{"formula": "Ga₂Pd₂Sm", "sg": "I4/mmm, #139", "xc": "LDA (VWN)", "density of states within about 0.2 eV of the Fermi level [states/eV per atom]": 2.366, "spin polarisation near the Fermi level [%]": 79.16, "largest spin moment on one atom [μB]": 5.596}
{"formula": "Co₆TaTi₂", "sg": "C222, #21", "xc": "DFT (r2SCAN)", "density of states within about 0.2 eV of the Fermi level [states/eV per atom]": 1.015, "spin polarisation near the Fermi level [%]": -41.09, "largest spin moment on one atom [μB]": 1.286}
{"formula": "Al₂GaInN₆Sc₂", "sg": "P1, #1", "xc": "hybrid DFT (HSE06)", "calculated band gap [eV]": 3.31}
{"formula": "GeSi₆Sn₅", "sg": "P3m1, #156", "case": "-3% equibiaxial strain in (0001), other strain components zero", "xc": "hybrid DFT (HSE06)", "calculated band gap [eV]": 0.00}
{"formula": "HfN₃Zr₂", "sg": "I4/mmm, #139", "xc": "DFT-LDA", "remark": "doubtful: it includes the strain energy of another functional's geometry", "energy of formation [eV/atom]": -2.40}
{"formula": "PtS₈Sn₃", "sg": "R-3m, #166", "case": "+1.6% isotropic strain within the (0001) plane", "xc": "PET-OMAD-S (machine-learned potential)", "energy relative to the unstrained cell [meV/atom]": 2.727, "mean in-plane stress, positive in tension [GPa]": 1.193}
{"formula": "ZrTaC2", "sg": "Fd-3m", "xc": "PW91", "energy of formation [eV/atom]": -0.91}
{"formula": "AlMg₅", "sg": "P2/m, #10", "xc": "DFT (PBEsol)", "mean distance from the Al site to its 12 nearest neighbours [Å]": 3.059}
{"formula": "As₃CaFe₂Ni₃", "sg": "Cmcm, #63", "xc": "DFT (PBE)", "net moment [μB/atom]": 0.00}
{"formula": "Nb₇Ti", "sg": "P2/m, #10", "xc": "DFT (r2SCAN)", "density [g/cm³]": 8.123, "mean distance to the nearest neighbour [Å]": 2.803, "lattice constant a [Å]": 2.803, "lattice constant b [Å]": 9.387, "lattice constant c [Å]": 5.509, "β of the conventional cell [°]": 100.0}
{"formula": "RuPt", "sg": "P4/mmm", "xc": "DFT (PBE)", "remark": "without LO-TO splitting", "top optical phonon [cm-1]": 202}
{"formula": "As₂Si₄V₃", "sg": "C222, #21", "xc": "DFT (PBEsol)", "calculated band gap [eV]": 0.00}
{"formula": "ordered Ga₀.₅Al₀.₅P₀.₅Sb₀.₅", "sg": "Pmm2, #25", "xc": "DFT (PBEsol)", "calculated smallest direct gap [eV]": 0.316}
{"formula": "fluorite-type CoSi2", "sg": "Fm-3m", "case": "+1% biaxial strain in the (001) plane", "xc": "DFT (r2SCAN)", "calculated band gap [eV]": 0.00}
{"formula": "Ge2ZrNbO6", "sg": "Amm2", "xc": "MACE-MPA-0 (machine-learned potential)", "remark": "without LO-TO splitting", "top optical phonon [cm-1]": 648}
{"formula": "AlFe₃O₆", "sg": "R3, #146", "xc": "SevenNet-0 (machine-learned potential)", "volume [Å³/atom]": 10.1}
{"formula": "ordered GaP₀.₈₇₅As₀.₁₂₅", "sg": "Cm, #8", "xc": "PET-OMAD-S (machine-learned potential)", "volume [Å³/atom]": 20.5}
{"formula": "Al₂Ga₃N₆Y", "sg": "Cm, #8", "xc": "PET-OMAD-S (machine-learned potential)", "shear modulus (Hill average) [GPa]": 69.08, "Young's modulus (Hill average) [GPa]": 182.1}
{"formula": "TiAl (titanium aluminide)", "sg": "P2/m, #10", "xc": "r2SCAN+rVV10", "remark": "doubtful: it includes the strain energy of another functional's geometry", "energy of formation [eV/atom]": -0.36, "expt.": "TiAl (P4/mmm): formation enthalpy = -80.2 kJ/mol"}
{"formula": "AlIn₅P₆", "sg": "Cm, #8", "case": "uniaxially strained by -1.5% along [001]", "xc": "SevenNet-0 (machine-learned potential)", "volume [Å³/atom]": 25.3}
{"formula": "ordered Cd₀.₅Zn₀.₅Te", "sg": "R3m, #160", "case": "-4.5% isotropic strain within the (0001) plane", "xc": "HSE06@PBE", "calculated smallest direct gap [eV]": 1.450}
{"formula": "ordered GeS₀.₅Te₀.₅", "sg": "Pm, #6", "case": "+2% equibiaxial strain in (001), other strain components zero", "xc": "DFT (PBEsol)", "energy relative to the unstrained cell [meV/atom]": 6.268, "mean in-plane stress, positive in tension [GPa]": 2.076}
{"formula": "γ-alane", "xc": "DFT (PBEsol)", "volume [Å³/atom]": 9.5, "expt.": "volume = 9.52 Å³/atom (293 K, diffraction)"}
{"formula": "AlBi₂LaO₆", "sg": "R3, #146", "xc": "MACE-MPA-0 (machine-learned potential)", "remark": "without LO-TO splitting", "top optical phonon [cm-1]": 599}